Calculated properties

Q: What does HSEsol give for Ru₂TaZr (P4/mmm, no. 123)?
A: The theoretical Eg is 0.0 eV.

Q: What does GW (G₀W₀@HSE06) give for C2H2O4 (P21/c) (at 4 GPa)?
A: The theoretical Eg is 7.0 eV.

Q: What does DFT-r2SCAN give for Ir6Pb5Ge (R32)?
A: The theoretical Eg is 0.0 eV.

Task: estimate the r²SCAN+SOC result for As₂Os₃ (P-3m1, no. 164) (shear strain of +1.5% between the [0001] and [11-20] directions).
Answer: theoretical Eg 0.0 eV

Task: estimate the DFT-HSE06 result for STi (P-6m2, no. 187) (shear strain of +0.75% between the [1-100] and [0001] directions).
Answer: theoretical Eg 0.0 eV

Q: What does DFT-HSE06 give for B₂NP (Pmn2₁, no. 31)?
A: The theoretical Eg is 1.1 eV.

Q: What does DFT-HSE06 give for La₄Li₂Pd₃Pt₃ (I4/mmm, no. 139)?
A: The theoretical Eg is 0.0 eV.

When O2Si (phase not stated) is measured, the band gap is 9.0 eV (indirect).
Task: estimate the DD-RSH-CAM result for low cristobalite (O₂Si).
Answer: theoretical Eg 10.8 eV

Q: What does HISS give for ordered Ga₀.₅Al₀.₅P₀.₂₅Sb₀.₇₅ (Pmm2, no. 25) (in the Ga₂Al₂PAs₃ lattice)?
A: The theoretical Eg is 1.0 eV.

Q: What does DFT-HSE06 give for ordered In₀.₄Al₀.₆As₀.₆P₀.₄ (R3m, no. 160) (-1% (0001) biaxial strain)?
A: The theoretical Eg is 2.1 eV.

In the lab, unstrained CaFeOS (polar hexagonal layered, CaZnOS type, P63mc) shows a band gap of 1.43 eV (powder, diffuse reflectance UV-visible spectroscopy).
Q: What does PBEsol+DMFT give for CaFeOS (Cmc2₁, no. 36) (in the CaCoOS lattice)?
A: The theoretical Eg is 2.2 eV.

Experimentally, BaCuS3Sc (Cmcm) has an optical gap of 2.06 eV (at an unstated temperature, by diffuse reflectance, on a powder).
Task: estimate the DFT-r2SCAN result for BaCuS₃Sc (Cmcm, no. 63).
Answer: theoretical Eg 1.1 eV